PBE+D3 predicts that a (11-20)-oriented ZnSiPAs surface [R3m, #160] (7.8 Å film) has an IP of 4.99 eV.
GGA-PBEsol gives the (100) surface of orthorhombic MgGeN2 [Pna21] (13.7 Å film) an IP of 4.90 eV.
DFT-LDA gives the (11-20) face of magnesium zinc oxide (MgZnO2) [P3m1, #156] (9.9 Å film) an IP of 5.97 eV.
HSEsol gives the (11-20) surface of NaNbSeS [P-6m2] (8.5 Å film) an IP of 4.05 eV.
r²SCAN predicts that a freestanding sheet of BN [P-6m2, #187] (4 layers) (remark: doubtful) has an IP of 6.11 eV.
PBE+D3(BJ) predicts that a sheet of InGaSe2 [C2/m] (2 layers) has an IP of 5.28 eV.
r2SCAN+rVV10 gives a sheet of WMoTe4 [Cm] (3 layers) (remark: doubtful) an IP of 4.98 eV.
DFT-LDA gives a freestanding sheet of Sn2GeSe6 [C2/m, #12] (2 layers) an IP of 5.83 eV.
r2SCAN+D4 gives a freestanding sheet of Sb3GaSe4Te2 [Cm, #8] (2 layers) (remark: doubtful) an IP of 4.40 eV.
GGA-PBE predicts that a (010)-oriented Ge2N2O surface [Cmc21, #36] (5.8 Å film) has an IP of 6.40 eV.
HSE06@PBE predicts that a (010)-oriented ZnCdSSe surface [Pmc21, #26] (21.1 Å film) has an IP of 6.26 eV.
GGA-PBEsol gives a (110)-oriented HP3-SiS2 surface (11.4 Å film) an IP of 6.72 eV.
rev-vdW-DF2 predicts that a freestanding sheet of bismuth telluride (Bi2Te3) [R-3m, #166] (1 layer) has an IP of 5.54 eV. Experimentally, Bi2Te3 (R-3m) has an ionisation energy of 5.3 eV (photoemission threshold).
HSE06@PBE predicts that a slab cut parallel to the (010) plane of indium aluminum phosphide (InAl2P3) (about 12 Å thick ({110} on the underlying cubic axes), with As for the outermost P) has an IP of 5.71 eV.
GGA-PBEsol predicts that the (11-20) face of indium scandium zinc oxide (InScZnO4) [R3m, #160] (6.8 Å film) has an IP of 5.48 eV.
HSE06@PBE gives a slab cut parallel to the (11-20) plane of yttrium aluminum oxide (YAlO3) (about 11 Å thick) an IP of 7.75 eV.
GGA-PBE predicts that the (001) surface of MgTa2O6 [P42/mnm] (4.6 Å film) has an IP of 7.16 eV.
DFT-LDA predicts that a (110)-oriented 3C-SiC surface [F-43m, #216] (7.7 Å film, hydrogen-capped) has an IP of 5.28 eV.
RPBE+D3 gives a sheet of As2Se3 an IP of 5.07 eV.
WC predicts that the (100) surface of NaZnSb [P4/nmm] (8.8 Å film) has an IP of 3.23 eV.
GGA-PBE predicts that the (010) surface of Cd4S3Se [Cm] (10.6 Å film) has an IP of 5.96 eV.
HSEsol predicts that the (100) face of gallium aluminum arsenide (Ga2AlAs3) [I-4m2, #119] (10.2 Å film) has an IP of 5.55 eV.
DFT-LDA predicts that a slab cut parallel to the (010) plane of KO3Cl (about 8 Å thick, with Se for the outermost O) has an IP of 5.96 eV.
GGA-PBE gives a freestanding sheet of Ga6Te3Se2S (remark: doubtful) an IP of 5.54 eV.
GGA-PBE gives a slab cut parallel to the (111) plane of silver oxide (Ag2O) (about 11 Å thick, with S for the outermost O) an IP of 5.14 eV.
optB88-vdW gives a freestanding sheet of PVC2 (remark: doubtful) an IP of 6.42 eV.
GGA-PBE gives a (010)-oriented GeSi2N4 surface [P21/m, #11] (4.4 Å film) an IP of 5.89 eV.
GGA-PBEsol predicts that the (001) face of strontium palladium oxide (Sr2PdO3) [Immm, #71] (6.4 Å film) has an IP of 2.86 eV.
GGA-PBE predicts that the (110) face of cadmium telluride (CdTe) (13.6 Å film) has an IP of 5.29 eV. Measurements on it find an ionisation energy of 5.8 eV ((110) face).
DFT-LDA gives a sheet of Ge2SSe [Pmc21] (1 layer) an IP of 4.84 eV. Experimentally, Ge2SSe (alloy, Pnma) has an ionisation energy of 5.6 eV (XPS).
HSEsol predicts that a (001)-oriented Ge surface (7.2 Å film, hydrogen-capped) has an IP of 5.38 eV.
HSE06@PBE predicts that the (010) face of indium gallium sulfide (InGaS3) [Cm, #8] (7.7 Å film) has an IP of 7.07 eV.